Calculated properties

According to BLYP, MnFeZn$_4$ (P4/mmm, No. 123) (uniaxial [100] strain of +1.6%, laterally clamped) has a net moment of 0.87 μB/atom.
According to HSE06, TiV$_2$MoO$_6$ (R3, No. 146) (-2.4% equibiaxial strain in (11$\bar{2}$0)) (remark: doubtful) has a net moment of 0.20 μB/atom.
At the MS-B86bl level, CoNi$_3$Al$_2$ (P2/m, No. 10) shows a net moment of 0.40 μB/atom.
According to r²SCAN, Ti$_2$CrN (P$\bar{3}$m1, No. 164) (at the lattice parameters of Hf$_2$CrN) has a net moment of 0.00 μB/atom.
According to PBEsol, PdNiSn (P42/mmc) (on the lattice of CuNiSn) has a net moment of 0.00 μB/atom.
At the r²SCAN level, MoMn$_2$Pt (C2/m, No. 12) (remark: doubtful) shows a net moment of 0.99 μB/atom.
At the vdW-DF-C09 level, Co3Ni (P-6m2) shows a net moment of 1.36 μB/atom.
At the r²SCAN level, Ni$_6$Au$_3$Zn$_2$Cu (C2/m, No. 12) shows a net moment of 0.23 μB/atom.
At the mBEEF level, Mn$_4$Fe$_2$AlPb (I4/mmm, No. 139) shows a net moment of 2.27 μB/atom.
At the PBEsol level, MnFe$_2$Ni (I4/mmm, No. 139) ((001) biaxial strain, ε$_∥$ = +2%, ε$_⊥$ = 0) (remark: doubtful) shows a net moment of 0.50 μB/atom.
According to r²SCANh, CuAgCoBr$_4$ (I$\bar{4}$, No. 82) has a net moment of 0.43 μB/atom.
According to r²SCAN, Eu$_2$O$_2$Se (P$\bar{3}$m1, No. 164) (-1% uniaxial deformation along [11$\bar{2}$0]) has a net moment of 2.40 μB/atom.
According to LDA, Mn$_6$GaSn$_2$Si$_3$ (Cmmm, No. 65) has a net moment of 0.67 μB/atom.
According to r²SCAN+rVV10, CoMo$_3$ (Immm, No. 71) (-0.5% uniaxial deformation along [001]) has a net moment of 0.52 μB/atom.
At the MVS level, Co$_2$FeAl (Fm$\bar{3}$m, No. 225) shows a net moment of 1.35 μB/atom. Measurements on it find a saturation moment per atom of 1.35 μB (polycrystal, 4.2 K, SQUID magnetometry).
At the PBEsol+SOC level, MoPt$_3$Al$_2$ (P4/mmm, No. 123) (at the lattice parameters of MoRu$_3$Al$_2$) shows a net moment of 0.05 μB/atom.
At the rVV10 level, cubic perovskite strontium ferrate(IV) (-1.5% equibiaxial strain in (110)) shows a net moment of 0.69 μB/atom. Experiment gives unstrained SrFeO3 (Pm-3m) a saturation moment per atom of 0.7 μB (in a saturating field, 4 K, pulsed-field magnetization along [111]).
According to HSE06, L12 FePd3 (Pm-3m) has a net moment of 1.14 μB/atom. Measurements on it find a saturation moment per atom of 1.147 μB (experimental moment per unit cell).
At the AM05 level, FeAl (Pm-3m) shows a net moment of 0.36 μB/atom.
At the r²SCAN level, RhPd (P$\bar{6}$m2, No. 187) (at the lattice parameters of PtPd) shows a net moment of 0.90 μB/atom.
According to HSEsol, Co$_3$NiRu$_4$ (Im$\bar{3}$m, No. 229) (at the lattice parameters of Co$_3$NiMn$_4$) has a net moment of 1.97 μB/atom.
According to optB88-vdW, NbRuMo4 (Cmm2) has a net moment of 0.07 μB/atom.
According to PBEsol, Hg$_2$Mn$_2$S$_3$Te (Pm, No. 6) has a net moment of 0.00 μB/atom.
According to PBEsol+U, Fr2MnI2Cl4 (I4/mmm) has a net moment of 0.33 μB/atom.